crystal  symmetry  case  functional  cell volume per atom [Å^3/atom]  experimental value
titanium(IV) chloride  P2/c, no. 13  under biaxial strain of -0.8% in the (001) plane  PET-MAD-S 1.6+D3(BJ) (machine-learned potential)  24.5  unstrained TiCl4 (P21/c): volume = 29.62 Å³/atom (150 K, diffraction)
HfNb3C2N2  P-6m2, no. 187  -  PBE  11.2  -
ordered Sc0.5Ga0.5N  P3m1, no. 156  -  MACE-MPA-0 (machine-learned potential)  13.1  -
ordered Cd0.5Zn0.5S  P3m1, no. 156  under biaxial strain of -2.4% in the (10-10) plane  r²SCAN  21.9  -
AgCo  P3m1  -  EAM (force field)  14.3  -
KLaNb2O6  P4/mmm  -  PBE  13.3  -
ZrVO4  P-4m2, no. 115  -  PBEsol  10.1  -
AgAl3  P4/mmm, no. 123  -  PBE  16.8  -
Mo6SnS8  R-3, no. 148  -1.6% axial strain in the [0001] direction  GFN1-xTB (tight binding)  18.6  unstrained Mo6SnS8 (R-3): volume = 18.43 Å³/atom (diffraction)
AgInAsCl  I2_12_12_1, no. 24  under biaxial strain of +1% in the (001) plane  optB88-vdW  28.7  -
SiSn  P63/mmc  -  PET-OMAD-S (machine-learned potential)  22.1  -
SrPdGa3  Cmcm, no. 63  -  r²SCAN  20.1  -
CsCl-type LiPb  -  -  CHGNet 0.3.0 (machine-learned potential)  22.6  volume = 21.84 Å³/atom (diffraction)
ordered Mg0.75Zn0.25O  Cmmm, no. 65  -  r²SCAN  9.4  -
vacancy-ordered double perovskite cesium tellurium chloride  Fm-3m, no. 225  -  r²SCAN  32.8  volume = 31.65 Å³/atom (diffraction)
cubic LaAlO3  Pm-3m  -  PBE  11.1  volume = 11.08 Å³/atom (diffraction)